## layered lithium cobalt oxide in R$\bar{3}$m, rhombohedral
WC results
computed largest E$_g$ near the Fermi energy: 0.980 eV
computed HOMO-LUMO gap: 0.980 eV

## paraelectric antimony sulfoiodide in Pnma, orthorhombic, neutral antimony on the sulfur site, simulation box of 24 atoms
r2SCAN+rVV10 results
computed largest E$_g$ near the Fermi energy: 0.885 eV
computed HOMO-LUMO gap: 0.071 eV
expt.: undoped SbSI (paraelectric, Pnma): optical gap = 1.95 eV (300 K, optical absorption edge)

## ordered GeS$_{0.5}$Se$_{0.5}$, 2D sheet
HSE03 results
computed largest E$_g$ near the Fermi energy: 1.297 eV
computed HOMO-LUMO gap: 1.297 eV

## trigonal Sn$_3$SSe$_5$ in P3m1, trigonal, neutral selenium monovacancy (site 1 of 5), simulation box of 36 atoms
PBE+D3(BJ) results
computed largest E$_g$ near the Fermi energy: 0.273 eV
computed HOMO-LUMO gap: 0.273 eV
expt.: undoped Sn3SSe5 (alloy, P-3m1): optical gap = 1.41 eV (300 K, piezoreflectance)